Simulation summary

CoNi5 [#65], keeping the CoCu5 lattice by EAM (force field) (remark: without LO-TO splitting) → top zone-centre optical mode 278 cm⁻¹
layered LiMoO2 [R-3m], at 6 GPa by DFT-PBEsol (remark: without LO-TO splitting) → top zone-centre optical mode 673 cm⁻¹
magnesium orthosilicate [#36] by DFT-PBEsol (remark: without LO-TO splitting) → top zone-centre optical mode 875 cm⁻¹ [measured: Mg2SiO4 (spinel, Fd-3m): highest zone-centre phonon 837 cm⁻¹ (powder, micro-Raman)]
Hf2PdSi2 [#71], P = 3 GPa by DFT-r2SCAN (remark: without LO-TO splitting) → top zone-centre optical mode 475 cm⁻¹
PdP2O6 [#53], uniaxial [100] strain of -1.5% by DFT-HSE06 (remark: without LO-TO splitting) → top zone-centre optical mode 1235 cm⁻¹
AuVO3 [#8] by DFT-r2SCAN (remark: without LO-TO splitting) → top zone-centre optical mode 956 cm⁻¹
Ti2SiPTe2 [#115], keeping the Hf2SiPTe2 lattice by r2SCAN+D3(BJ) (remark: doubtful; without LO-TO splitting) → top zone-centre optical mode 373 cm⁻¹
ZnYSn2 [P4/mmm] by DFT-PBEsol (remark: without LO-TO splitting) → top zone-centre optical mode 190 cm⁻¹
InGaNSb [#11] by DFT-PBEsol (remark: without LO-TO splitting) → top zone-centre optical mode 662 cm⁻¹
Ga4CN2O [#121], keeping the Al4CN2O lattice by DFT-PBEsol (remark: without LO-TO splitting) → top zone-centre optical mode 839 cm⁻¹
VMnFeSn [#216] by optPBE-vdW (remark: without LO-TO splitting) → top zone-centre optical mode 275 cm⁻¹
cubic zinc peroxide, (001) in-plane biaxial strain of +3%, no out-of-plane cell relaxation by PET-OMat-S (machine-learned potential) (remark: without LO-TO splitting) → top zone-centre optical mode 818 cm⁻¹
ZrRu2Si [#225] by DFT-r2SCAN (remark: without LO-TO splitting) → top zone-centre optical mode 261 cm⁻¹
FePtCu2 [#99] by PET-OMat-S (machine-learned potential) (remark: without LO-TO splitting) → top zone-centre optical mode 250 cm⁻¹
zirconium titanate [#119] by DFT-r2SCAN (remark: without LO-TO splitting) → top zone-centre optical mode 663 cm⁻¹ [measured: ZrTiO4 (zirconium titanate, Zr/Ti disordered, Pbcn): highest zone-centre phonon 790 cm⁻¹ (powder, Raman spectroscopy)]
YTlSSe [P-6m2], -1.2% uniaxial strain along [0001] by DFT-HSE06 (remark: without LO-TO splitting) → top zone-centre optical mode 285 cm⁻¹
Cd2Hg2SSeTe2 [Cmm2] by DFT-PBEsol (remark: without LO-TO splitting) → top zone-centre optical mode 247 cm⁻¹
La2Pt2Al [Immm] by DFT-r2SCAN (remark: without LO-TO splitting) → top zone-centre optical mode 279 cm⁻¹
B2NP [#156], (10-10) in-plane biaxial strain of +3%, no out-of-plane cell relaxation by DFT-PBEsol (remark: without LO-TO splitting) → top zone-centre optical mode 893 cm⁻¹
Rb2MgZnSTe2 [#8], keeping the K2MgZnSTe2 lattice by DFT-r2SCAN (remark: without LO-TO splitting) → top zone-centre optical mode 403 cm⁻¹
Ta2PtAl3 [#166] by DFT-PBEsol (remark: without LO-TO splitting) → top zone-centre optical mode 550 cm⁻¹
tungstenite (tungsten disulphide) [#194], P = 2 GPa by rev-vdW-DF2 (remark: without LO-TO splitting) → top zone-centre optical mode 437 cm⁻¹ [measured: WS2 (P63/mmc): highest zone-centre phonon 438 cm⁻¹ (at 300 K, by infrared reflectance, on a pressed pellet)]
LiRh2Ga [#225], keeping the LiRh2Al lattice by DFT-HSE06 (remark: without LO-TO splitting) → top zone-centre optical mode 457 cm⁻¹
CaMgRh2C2 [#69] by DFT-PBEsol (remark: without LO-TO splitting) → top zone-centre optical mode 878 cm⁻¹
EuOH [R-3m], -4.5% biaxial strain in the (0001) plane, other dimensions held by DFT-PBEsol (remark: without LO-TO splitting) → top zone-centre optical mode 1053 cm⁻¹
Nb3B4 [#71], -1.6% isotropic strain within the (100) plane by DFT-r2SCAN (remark: without LO-TO splitting) → top zone-centre optical mode 801 cm⁻¹
CsAgOsO4 [#82] by DFT-r2SCAN (remark: without LO-TO splitting) → top zone-centre optical mode 870 cm⁻¹
aluminum diboride [#191], ε = +2.4% along [11-20], all other strain components zero by DFT-HSE06 (remark: doubtful; without LO-TO splitting) → top zone-centre optical mode 997 cm⁻¹ [measured: unstrained AlB2 (hexagonal AlB2-type, P6/mmm): highest zone-centre phonon 980 cm⁻¹ (Raman scattering)]
Ta5Ru [#12], uniaxial [010] strain of +1.5% by DFT-PBEsol (remark: without LO-TO splitting) → top zone-centre optical mode 205 cm⁻¹
B4PBiSb2 [#160] by DFT-r2SCAN (remark: without LO-TO splitting) → top zone-centre optical mode 736 cm⁻¹
AlB4N5 [#119], (001) in-plane biaxial strain of -2.25%, no out-of-plane cell relaxation by DFT-r2SCAN (remark: without LO-TO splitting) → top zone-centre optical mode 1265 cm⁻¹
Ca2SnGeSe4 [#10], -1.5% isotropic strain within the (001) plane by DFT-PBEsol (remark: without LO-TO splitting) → top zone-centre optical mode 225 cm⁻¹